We ran PET-MAD-S 1.6 (machine-learned potential) on HfTaNb4B8 (C2/m) (+2.25% biaxial strain in the (001) plane) and found that its cell volume per atom is 11.0 Å³ per atom.
We ran DFT-PBEsol on Bi7O5F11 (C2) and found that its cell volume per atom is 14.7 Å³ per atom. When it is measured, the volume is 14.85 Å³/atom (293 K, diffraction).
We ran DFT-HSE06 on Fe$_6$PtNi$_2$ (P$\bar{3}$m1, No. 164) and found that its cell volume per atom is 12.8 Å³ per atom.
We ran GFN1-xTB (tight binding) on TiPt$_8$ (I4/mmm, No. 139) (-2% uniaxial deformation along [110]) and found that its cell volume per atom is 16.8 Å³ per atom. In experiments on unstrained TiPt8 (I4/mmm), the volume is 14.96 Å³/atom (diffraction).
When NaGaCr$_2$O$_8$ (C2/m, No. 12) is calculated with SevenNet-l3i5 (machine-learned potential), the cell volume per atom is 14.1 Å³ per atom.
We ran PET-OMat-S (machine-learned potential) on TiNi$_2$Ga (P4/mmm, No. 123) ((001) in-plane biaxial strain of -1.6%) and found that its cell volume per atom is 12.9 Å³ per atom. As measured, unstrained TiNi2Ga (Fm-3m) has a volume of 12.71 Å³/atom (diffraction).
We ran rev-vdW-DF2 on NbSeS (Pm, No. 6) and found that its cell volume per atom is 20.3 Å³ per atom.
When Sr$_3$N$_2$ (P$\bar{3}$m1, No. 164) is calculated with DFT-r2SCAN, the cell volume per atom is 25.3 Å³ per atom.
We ran DFT-PBEsol on HfSc$_2$Cu (P4/mmm, No. 123) and found that its cell volume per atom is 19.3 Å³ per atom.
When ordered Zr$_{0.5}$Ti$_{0.5}$PdSi (P$\bar{4}$m2, No. 115) (67% unlike-species pairs, P$\bar{4}$m2 ordering) is calculated with DFT-r2SCAN, the cell volume per atom is 18.2 Å³ per atom.
We ran SevenNet-0 (machine-learned potential) on LaPdAl (P$\bar{6}$m2, No. 187) (remark: doubtful: it relaxed to a cell whose proportions differ from the given one's by over 8%) and found that its cell volume per atom is 23.1 Å³ per atom.
When SbSe$_2$ (C2/m, No. 12) ((001) in-plane biaxial strain of +2%) is calculated with PET-OMAD-S+D3(BJ) (machine-learned potential), the cell volume per atom is 24.8 Å³ per atom.
When V$_2$RhPt (P4/mmm, No. 123) is calculated with DFT-PBEsol, the cell volume per atom is 13.5 Å³ per atom.
When FeCoPtNi (Pmmm, No. 47) (+1% uniaxial deformation along [010]) is calculated with DFT-PBEsol, the cell volume per atom is 11.9 Å³ per atom.
We ran DFT (LDA) on HfTe (P-6m2) and found that its cell volume per atom is 22.1 Å³ per atom.
When ordered Cd$_{0.2}$Hg$_{0.8}$Se$_{0.4}$Te$_{0.6}$ (C2/m, No. 12) (external pressure of 6 GPa) is calculated with DFT-PBEsol, the cell volume per atom is 23.5 Å³ per atom.